Simulation summary

SevenNet-0 (machine-learned potential) gives Tl2PbI2Cl2 in Cm an elastic Debye temperature of 64.76 K.

PET-OMat-S (machine-learned potential) gives KNaAl2Si2 in #99 a shear modulus (Hill average) of 11.37 GPa, a Young's modulus (Hill average) of 29.94 GPa, an elastic constant C11 of 72.87 GPa, an elastic constant C12 of 26.04 GPa, an elastic constant C13 of 15.07 GPa and an elastic constant C33 of 25.41 GPa.

PET-OMat-S+D3(BJ) (machine-learned potential) gives K3Cu3P2 in #166 a volume of 22.0 Å³ per atom. As measured, K3Cu3P2 (R-3m) has a volume of 23.53 Å³/atom (diffraction).

optPBE-vdW predicts that WAlS4 in Cmmm (+5.4% shear strain between [100] and [001]) has a density of states within about 0.2 eV of the Fermi level of 0.624 states/eV per atom, an energy relative to the unstrained cell of 10.75 meV/atom and a shear stress of 3.251 GPa.

MACE-MPA-0 (machine-learned potential) gives hexagonal CrSi2 (+4.5% uniaxial strain along [11-20], other dimensions held) a lowest optical phonon at the zone centre (negative if imaginary) of 171.9 cm⁻¹.

PET-OMat-S (machine-learned potential) predicts that Ga2B2N3As in #8 has an energy of formation of -0.23 eV per atom.

HSE06 gives Cu6Ge2S in #189 (on the lattice of Pd6Ge2S) a calculated band gap of 0.00 eV.

HSE06 gives Na4AuBr2Cl in #10 a calculated smallest direct gap of 2.963 eV.

rev-vdW-DF2 gives InAl4P5 in R3m a volume of 21.8 Å³ per atom.

r2SCAN gives Hf4RhCd in P4/mmm (on the lattice of Hf4RhIn) a density of states within about 0.2 eV of the Fermi level of 0.618 states/eV per atom, a Drude plasma energy (mean over directions) of 3.739 eV, a Drude plasma energy (in the basal plane) of 4.269 eV, a Drude plasma energy (along c) of 2.342 eV, a resistivity times mean free path, ρλ (mean over directions) of 15.42 10⁻¹⁶ Ω m² and a resistivity times mean free path, ρλ (in the basal plane) of 12.14 10⁻¹⁶ Ω m².

PET-OMat-S (machine-learned potential) predicts that Ca2PdAu in #225 has a lowest optical phonon at the zone centre (negative if imaginary) of 48.37 cm⁻¹.

r2SCAN predicts that hexagonal MoP (+3% biaxial strain in the (11-20) plane) has a strain normal to the (11-20) plane of -2.021 %.